Calculations on SeOI2 (P21/c) (at 1 GPa) with MACE-MPA-0+D3(BJ) (machine-learned potential) yield a volume per atom of 29.1 A^3/atom.
With HSEsol, we obtain for RhRu<sub>5</sub> (Cmmm) a volume per atom of 13.0 A^3/atom.
Calculations on BeZnSeTe (Ima2) with r2SCAN+D3(BJ) yield a volume per atom of 22.3 A^3/atom.
With DFT (r2SCAN), we obtain for Ag<sub>4</sub>CuIn (F-43m) a lowest optical-branch frequency at the BZ center (negative for an imaginary mode) of -59.64 1/cm.
Calculations on La3CuSnSe7 (P63) with PBEsol+D3(BJ) yield a calculated band gap of 1.35 eV.
Calculations on Mg<sub>2</sub>Zn<sub>3</sub>S<sub>2</sub>Te<sub>3</sub> (R3m) with DFT-PBEsol yield an electron band mass of 0.17 m_e.
With DFT (r2SCAN), we obtain for MgCuSTe (P4/mmm) (pressure: 4.5 GPa) an index of refraction at 193 nm of 2.162 and a k at 193 nm of 1.800.
Calculations on Co<sub>8</sub>ZnInAl<sub>6</sub> (Fmmm) with MACE-MPA-0 (machine-learned potential) yield a bulk modulus B<sub>0</sub> of 176 GPa.
Calculations on Ru2CoAl4 (R-3m) with hybrid DFT (HSE06) (remark: without LO-TO splitting) yield a highest optical phonon frequency at Γ of 355 1/cm.
With DFT-PBEsol, we obtain for PbSrAsSbO<sub>6</sub> (F-43m) (remark: without LO-TO splitting) a highest optical phonon frequency at Γ of 571 1/cm.
Calculations on TiVAl (I4mm) with TM (remark: doubtful: it includes the strain energy of another functional's geometry) yield an E<sub>f</sub> of -0.19 eV atom⁻¹.
Calculations on ordered Tl<sub>2</sub>S<sub>2.5</sub>Te<sub>0.5</sub> (I4/m) with SevenNet-l3i5 (machine-learned potential) yield a shear modulus (VRH average) of 11.73 GPa, a Hill Young's modulus E<sub>H</sub> of 31.52 GPa, an elastic constant C<sub>11</sub> of 50.86 GPa, an elastic constant C<sub>12</sub> of 20.60 GPa, an elastic constant C<sub>13</sub> of 24.62 GPa and an elastic constant C<sub>33</sub> of 63.74 GPa.
With DFT-PBEsol, we obtain for V2Cu3Ni3 (Pmmm) (+3.6% uniaxial strain along [010]) a magnetic moment of 0.63 Bohr magnetons per atom.
With rVV10, we obtain for CO<sub>2</sub> (R-3c) (pressure: 1 GPa) an E<sub>onset</sub> (α = 10 μm⁻¹) of 7.395 eV, a R at 589 nm of 6.067 %, an index of refraction at 589 nm of 1.654, a k at 589 nm of 0.000, an index of refraction at 193 nm of 2.065 and a k at 193 nm of 0.000. Experiment gives CO2 (cubic) at ambient pressure a refractive index of 1.4 (at 589 nm, solid CO2).
Calculations on NpCo2Ge2 (I4/mmm) with DFT (r2SCAN) yield a volume per atom of 15.8 A^3/atom.
Calculations on ordered Ge<sub>0.75</sub>Si<sub>0.25</sub> (C2/m) (uniaxial strain ∥ [100]: +1.5%) with DFT (r2SCAN) (remark: doubtful) yield an electron band mass of 0.13 m_e.
Calculations on NbPSe (P4/nmm) (on the lattice of UPSe) with DFT (LDA) yield a calculated band gap of 0.00 eV.
With PET-OMat-S (machine-learned potential), we obtain for IrCu11 (C2/m) an E<sub>f</sub> of 0.03 eV atom⁻¹.
Calculations on Nb<sub>2</sub>Co<sub>8</sub>NiGa (P3m1) with DFT-PBEsol yield a DOS within ~0.4 eV of E<sub>F</sub> of 1.365 states/eV per atom, a DOS spin polarization near E<sub>F</sub> of -13.67 % and a largest atomic spin magnetic moment of 1.236 Bohr magnetons.
Calculations on Ti2BiSb3 (Fmm2) (+1% biaxial strain in the (001) plane) with WC yield a DOS within ~0.2 eV of E<sub>F</sub> of 0.366 states/eV per atom.
Calculations on Sn<sub>7</sub>Si<sub>2</sub>C<sub>3</sub> (P3m1) (pressure: 6 GPa) with LAK yield a DOS within ~0.4 eV of E<sub>F</sub> of 0.339 states/eV per atom.
With MS-PBEl, we obtain for TaRh<sub>2</sub>Al<sub>5</sub> (I4/mmm) a volume per atom of 14.8 A^3/atom.
Calculations on VNi<sub>2</sub>Al (P4/mmm) ((001) biaxial strain, ε = -2%) with DFT (r2SCAN) yield an ε<sub>zz</sub> (z normal to the (001) plane) of 2.851 %.
With MACE-MPA-0 (machine-learned potential), we obtain for K<sub>2</sub>PtF<sub>6</sub> (P-3m1) a volume per atom of 16.4 A^3/atom. In experiments on it, the volume is 14.81 Å³/atom (diffraction).
With r2SCAN+D3(BJ), we obtain for Ga<sub>2</sub>NP (Pmma) an E<sub>f</sub> of -0.12 eV atom⁻¹.
Calculations on Ge<sub>3</sub>Sb<sub>2</sub>Se<sub>2</sub>Te<sub>4</sub> (R3m) with rev-vdW-DF2 yield a volume per atom of 28.1 A^3/atom.
Calculations on La<sub>4</sub>Ir<sub>3</sub>Zn (Pmm2) with DFT (r2SCAN) yield a lattice parameter a of 4.036 Å, a cell length b of 4.465 Å, a cell length c of 10.98 Å, a density of 10.05 g/cm^3, an average distance from each atom to its closest neighbor of 2.851 Å and a shortest center-to-vertex distance in the La coordination polyhedron of 2.820 Å.
Calculations on Ti2HfS4Se2 (Cm) (on the lattice of Ti2PtS4Se2) with r2SCAN+D3(BJ) yield a DOS within ~0.2 eV of E<sub>F</sub> of 0.091 states/eV per atom.
Calculations on Co<sub>4</sub>AgNi (P-6m2) with MACE-MPA-0 (machine-learned potential) yield an elastic constant C<sub>44</sub> of 49.41 GPa, a ν<sub>H</sub> of 0.310, a longitudinal wave speed c<sub>L</sub> in a polycrystal of 5.247 km/s, a transverse sound velocity v<sub>t</sub> of the polycrystalline aggregate of 2.753 km/s and a θ<sub>D</sub> from the mean sound velocity of 398.3 K.
With DFT (r2SCAN), we obtain for La<sub>3</sub>YIn<sub>4</sub> (P4/mmm) an E<sub>f</sub> of -0.65 eV atom⁻¹.
With r2SCAN+D3(BJ), we obtain for COTe (R3m) (uniaxial strain ∥ [11-20]: +2%) (remark: doubtful: the differences between the cells may be largely numerical noise or rounding; without LO-TO splitting) a highest optical phonon frequency at Γ of 1975 1/cm.
Calculations on C<sub>7</sub>H<sub>8</sub>N<sub>4</sub>Te (P2<sub>1</sub>) with rVV10 (remark: doubtful: the cell isn't fully relaxed) yield a directionally averaged hole effective mass (harmonic mean) of 4.295 m_e.